DFT results

## LaBiO3 (space group R3c, No. 161), at 2.5 GPa
PET-OMat-S (machine-learned potential) results
volume per atom: 16.9 Å³/atom

## AuSbTe2O8 (space group P2, No. 3)
GGA-PBEsol results
directional harmonic mean hole mass ⟨1/mh*⟩⁻¹: 1.077 m_e

## CdCuMnO4 (space group Cmcm)
PBE+U results
net magnetization: 0.29 μ_B/atom

## ordered Sc0.4Ga0.2Al0.4N (space group R-3m, No. 166)
GGA-PBEsol results
volume per atom: 9.7 Å³/atom

## LuYSi2O7 (space group C2, No. 5), -1.6% biaxial strain in the (001) plane
HSE06@PBE results
calculated E_gap: 6.67 eV

## ordered Hf0.5Zr0.5O2 (space group Pc, No. 7), +0.8% uniaxial strain along [010]
GW (G₀W₀@PBE) results
calculated E_gap: 5.63 eV

## Ag6RhIr (space group P-6m2, No. 187)
vdW-DF-cx results
remark: doubtful: it includes the strain energy of another functional's geometry
E_f: 0.33 eV per atom

## MoCaTe2Cl (space group I-4m2, No. 119)
PET-OMat-S (machine-learned potential) results
remark: doubtful: it relaxed to a cell whose proportions differ from the given one's by over 8%
G_VRH: 7.62 GPa
Young's modulus E in the Hill approximation: 20.93 GPa
C11: 27.39 GPa
C12: 17.77 GPa
C13: 29.48 GPa
C33: 91.39 GPa

## antimony selenide (Sb2Se3), sheet, +4% uniaxial strain along a shortest lattice vector
GGA-PBEsol results
directional harmonic mean hole mass ⟨1/mh*⟩⁻¹: 0.891 m_e
strain energy: 8.485 meV atom⁻¹
uniaxial stress (tension positive): 1.721 N/m

## BaCaNb2O6 (space group P4/mmm), +1.5% biaxial strain in the (110) plane
revPBE results
density of electronic states g(E) within roughly 0.2 eV on either side of the Fermi level: 0.254 states/eV per atom

## Pb2HfZrO6 (space group P4mm)
GGA-PBEsol results
lowest zone-center optical phonon frequency (negative if imaginary): -80.35 cm⁻¹

## Ti4CN3 (space group R-3m, No. 166), +1.5% biaxial strain in the (0001) plane
GGA-PBEsol results
density of electronic states g(E) within roughly 0.2 eV on either side of the Fermi level: 0.375 states/eV per atom
strain energy: 7.553 meV atom⁻¹
average in-plane stress (tensile positive): 8.515 GPa

## AgLaO2 (space group P6_3/mmc, No. 194), at 10 GPa
GGA-PBE results
mean clamped-ion dielectric constant: 4.955
direction-averaged n(0): 2.226
extraordinary minus ordinary refractive index: -0.084

## SiC (space group Imm2)
HSE06@PBE results
calculated direct gap Eg,dir: 1.794 eV
experimental value: SiC (cubic, F-43m): smallest direct gap 6.0 eV (300 K)

## SnSe (space group Cmcm), -1.5% uniaxial strain along [100], other dimensions held
vdW-DF-C09 results
calculated E_gap: 0.19 eV
experimental value: unstrained SnSe (orthorhombic GeS type, Pnma): band gap 0.9 eV

## tungsten diselenide (WSe2), sheet
GGA-PBEsol results
directional harmonic mean hole mass ⟨1/mh*⟩⁻¹: 0.440 m_e
mean in-plane stiffness (2D Young's modulus): 125.9 N/m

## Pt3PO4F3 (space group R3)
MACE-MPA-0 (machine-learned potential) results
volume per atom: 17.3 Å³/atom

## CdPbS2 (space group P3m1, No. 156), at 1.5 GPa
DFT-LDA results
calculated direct gap Eg,dir: 1.720 eV

## MoSeTe (space group Pm, No. 6)
vdW-DF-C09 results
E_f: -0.41 eV per atom

## PtAgMo6 (space group Pm-3, No. 200)
EAM (force field) results
bulk elastic modulus: 237 GPa

## CsInNb2O7 (space group P4/mmm)
GGA-PBEsol results
density: 5.472 g/cm^3
average nearest-neighbour interatomic distance: 2.090 Å
unit-cell parameter a: 3.840 Å
unit cell dimension c: 11.23 Å
mean bond length between the In site and its 12 nearest neighbours: 2.639 Å

## PtCo (space group Pm-3m, No. 221)
GGA-PBE results
density of electronic states g(E) within roughly 0.2 eV on either side of the Fermi level: 1.627 states/eV per atom
Fermi velocity averaged over the Fermi surface: 2.450 10⁵ m/s
spin polarization ratio near the Fermi energy: -86.60 %
largest atomic spin magnetic moment: 1.961 μB
experimental value: PtCo (P4/mmm): ordered moment 1.7 μB (for Co, on a powder)

## rock-salt lanthanum monotelluride (space group Fm-3m, No. 225)
r²SCAN results
density of electronic states g(E) within roughly 0.2 eV on either side of the Fermi level: 0.677 states/eV per atom
Fermi velocity averaged over the Fermi surface: 6.685 10⁵ m/s
G_VRH: 23.54 GPa
Young's modulus E in the Hill approximation: 62.32 GPa
C11: 146.5 GPa
C12: 15.10 GPa

## Ti2CeSi2Sb (space group P4mm, No. 99)
GGA-PBE results
spin polarization ratio near the Fermi energy: 38.03 %
largest atomic spin magnetic moment: 0.560 μB